At the GGA-PBEsol level, ε-W₂C (+2% biaxial strain parallel to (11-20)) shows an index of refraction at 589 nm of 3.356 and an index of refraction at 193 nm of 2.297.

In experiments on unstrained WMnSr2O6 (P21/c), the volume is 12.92 Å³/atom (diffraction). According to r²SCAN, WMnSr₂O₆ (P2₁/c) (+2.4% biaxial strain parallel to (100)) (remark: not the ground state) has a volume of 13.3 Å^3/atom.